Crystal & Symmetry & System & Functional & Remark & Calculated VBM–CBM gap [eV] & lab value \\
\hline
half-Heusler ErPdSb & - & - & WC & - & 0.00 & band gap = 0.28 eV (polycrystal, Arrhenius slope of high-temperature resistivity) \\
LiNbCoAl & No. 216 & -1.6% [110] uniaxial strain & HSE06 & - & 0.93 & - \\
Mg2Be2ZnTe5 & R3m & - & M11-L & - & 0.20 & - \\
Zr$_2$FeAl$_3$ & No. 194 & - & optB86b-vdW & not the ground state & 0.00 & - \\
1T-zirconium(IV) telluride & - & -0.8% [1-100] uniaxial strain & LDA & - & 0.00 & - \\
CB$_4$Cl$_6$O & No. 160 & at 1 gigapascals & HSE06+D3 & - & 5.34 & - \\
Ca3Ag2Sn2As4 & P-3m1 & +0.5% biaxial strain in the (0001) plane & HSE06 & - & 0.00 & - \\
Ti2Fe2Rh2SiAl & P-4m2 & - & PBEsol & - & 0.00 & - \\
SrIn$_2$O$_4$ (strontium indium oxide) & No. 40 & (001)-plane biaxial strain: +1.5%, cell clamped out of plane & r2SCAN-L & - & 1.51 & unstrained SrIn2O4 (orthorhombic, Pnma): band gap = 3.67 eV (powder, diffuse reflectance) \\
GdOH & No. 166 & +3% (0001) biaxial strain & PBEsol & - & 1.93 & - \\
Ba2Bi2O7 & C2/m & - & GW (G0W0 from r2SCAN) & - & 2.99 & - \\
YTaPb & No. 129 & - & LDA & - & 0.00 & - \\
HfTiCSi & No. 6 & - & LDA & - & 0.00 & - \\
RuNi$_2$Cu$_5$ & No. 12 & - & PBEsol & - & 0.00 & - \\
SnO$_2$ (tin(IV) oxide) & No. 227 & -3.6% uniaxial deformation along [110], cell otherwise fixed & DD-r2SCANH & - & 5.22 & unstrained SnO2 (rutile, P42/mnm): band gap = 3.5 eV \\
Cu2InSn & Pmmn & started as Pmmn & HSE06 & - & 0.00 & - \\
Y$_4$SeTe$_5$ & No. 12 & constrained to the Y$_4$STe$_5$ lattice & HISS & doubtful & 0.45 & - \\
CsInSe2 & C2/c & - & SOGGA & - & 1.96 & CsInSe2 (phase not stated): band gap = 2.81 eV \\
Fe$_3$CoMn$_2$ & No. 12 & -0.8% (001) biaxial strain & PBEsol+DMFT & - & 0.00 & - \\
LaZnAl$_2$Ga & No. 107 & - & HSE06 & - & 0.00 & - \\
Sc$_4$Sb$_2$PSe & No. 123 & - & optB88-vdW & - & 0.00 & - \\
Sc4Co3 & R-3m & - & SOGGA11 & - & 0.00 & - \\
Cu$_6$CoNi & No. 187 & - & v2-sregTM & - & 0.00 & - \\
SiGeC$_2$ & No. 156 & at 8 gigapascals & HSE06 & - & 2.58 & - \\
CsRb$_3$Cu$_2$Sn$_2$ & No. 6 & (010)-plane biaxial strain: +1%, cell clamped out of plane & N12 & - & 0.00 & - \\
Ba2NiLi3Si2 & P3m1 & - & PBEsol & - & 0.00 & - \\
Cs2Cu2CrTe4 & C2/m & - & r²SCAN & - & 0.00 & - \\
GaAl$_2$Sb$_3$ & No. 156 & - & HSE12 & - & 1.52 & - \\
LaAg5Se4 & C2/m & +1.6% biaxial strain in the (100) plane & HSE12 & - & 0.93 & - \\
Sr$_4$Au$_3$Sb & No. 139 & (001)-plane biaxial strain: +2%, cell clamped out of plane & rev-vdW-DF2 & - & 0.00 & - \\
Na$_2$LaBiSe$_4$ & No. 10 & - & r2SCAN0 & - & 3.03 & - \\
Pb2GeHgTe4 & Cmmm & using the Pb2SnHgTe4 cell parameters & vdW-DF-C09 & - & 0.00 & - \\